Computed values

| Crystal | Space group | Case | Theory | Remark | Result | measured |
|---|---|---|---|---|---|---|
| ZnPdSr₂Si₆(010) slab | Cm | 6.6 Å thick | GGA-PBE | - | computed bandgap 0.00 eV | - |
| In₃Se₂S | Cm | - | optB88-vdW | - | hole eff. mass (directional harmonic avg.) 0.182 m_e | - |
| Ni₇Pt₅FeMn₃ | P2 | - | GGA-PBEsol | - | formation energy per atom -0.19 eV per atom | - |
| Sn3S3TeSe2 | - | sheet | PBE+D3(BJ) | doubtful | electron affinity χ 5.56 eV | - |
| GaCuSSe | Cc | neutral S vacancy, biaxial ε_∥ = +0.75% on (001) ≡ {001}_tet, 32 atoms/cell | GGA-PBE | - | mean outward relaxation of the nearest neighbours around the defect 0.116 Å; maximum change in position of a host atom 0.667 Å | - |
| YCuCoP2 | I-4m2 | - | MACE-MPA-0 (machine-learned potential) | - | formation energy per atom -0.80 eV per atom | - |
| BiTaS4 | Cm | - | r²SCAN+D3(BJ) | doubtful | density of states N(E) averaged over approximately E_F ± 0.4 eV 0.165 states/eV per atom | - |
| WMo₂Ti₃Se₁₂ | P6̄2m | - | DFT-LDA | doubtful: the average over energy may be far from the value at the Fermi level itself, and can even change the other way | density of states N(E) averaged over approximately E_F ± 0.4 eV 0.293 states/eV per atom | - |
| VTaC₂(112̄0) slab | R3̄m | 4.6 Å thick | BLYP | - | density of states N(E) averaged over approximately E_F ± 0.2 eV 0.618 states/eV per atom | - |
| Hf3P2Se2S | Amm2 | - | PET-OMat-S (machine-learned potential) | doubtful: the cell and its end members may not have kept one structure | enthalpy of mixing ΔH_mix from the P6̄2m end members Hf₃P₂S₃ and Hf₃P₂Se₃ -0.143 meV atom⁻¹ | - |
| Ge-I | - | - | GGA-PBE | - | a 5.759 Å; density 5.051 g cm⁻³; average nearest-neighbor distance ⟨d_NN⟩ 2.494 Å; average nearest-neighbor distance around Ge (CN = 4) 2.494 Å | a = 5.65 Å (experimental reference value), density 5.36 g/cm³ (diamond cubic) |
| CdAs₂O₆ | P3̄1m | neutral As self-interstitial, relative to the pure elements, supercell of 27 atoms | PBEsol+D3(BJ) | - | defect formation energy 5.20 eV | - |
| MgCaC₄ | Cm | - | r²SCAN | - | computed largest energy gap near the Fermi level 2.465 eV; computed gap between the highest occupied and lowest unoccupied levels 2.465 eV | - |
| GaIn₂ScO₆ | R3 | neutral In-on-Ga antisite defect, 40-atom simulation cell | GGA-PBEsol | - | mean outward relaxation of the nearest neighbours around the defect 0.115 Å; maximum change in position of a host atom 0.156 Å | - |
| CdF₂ | - | (111)-oriented film, approx. thickness 10 Å, H instead of the outermost F | r²SCAN | - | electron affinity χ 3.14 eV | - |
| AlB2N3 | Cmc21 | neutral Al vacancy, 48-atom cell, from the pure elements | DFT-LDA | doubtful: it includes the strain energy of another functional's geometry | defect formation energy 6.77 eV | - |
| Ge₃Si₃N₈ | P31c | - | GGA-PBEsol | - | c13 115.1 GPa; c33 385.6 GPa; c44 106.5 GPa; ν_VRH 0.268; calculated Vickers hardness (empirical relation) 16.63 GPa | - |
| Pb₂SSe | P4/mmm | - | revPBE | - | computed bandgap 0.49 eV | PbS0.5Se0.5 (alloy, Fm-3m): band gap 0.33 eV (300 K) |
| 1T-HfS₂ | - | freestanding sheet, 1 ML | vdW-DF2 | - | electron affinity χ 5.34 eV | - |
| B20 SnRh(001) slab | - | 10.3 Å thick | GGA-PBEsol | - | work function Φ 4.49 eV | - |
| HfSSe | - | neutral Hf vacancy in a sheet, under +2.4% of biaxial strain in its plane, 36-atom cell | GGA-PBEsol | doubtful: the moment doesn't fit the electron count, so bands are partly filled on this k-mesh | net magnetic moment of the simulation cell (spin only) 1.5 Bohr magnetons; maximum local spin moment 0.215 Bohr magnetons | - |
| Zn₂STe | P3m1 | - | revPBE | - | computed E_g (direct) 0.343 eV | - |
| SnInAg(112̄0) slab | P3m1 | 8.5 Å thick | GGA-PBE | - | work function Φ 4.07 eV | - |
| PdPtSi | I4̄m2 | - | GGA-PBE | - | lowest Γ-point phonon frequency excluding acoustic modes (imaginary reported as negative) 169.1 cm⁻¹ | - |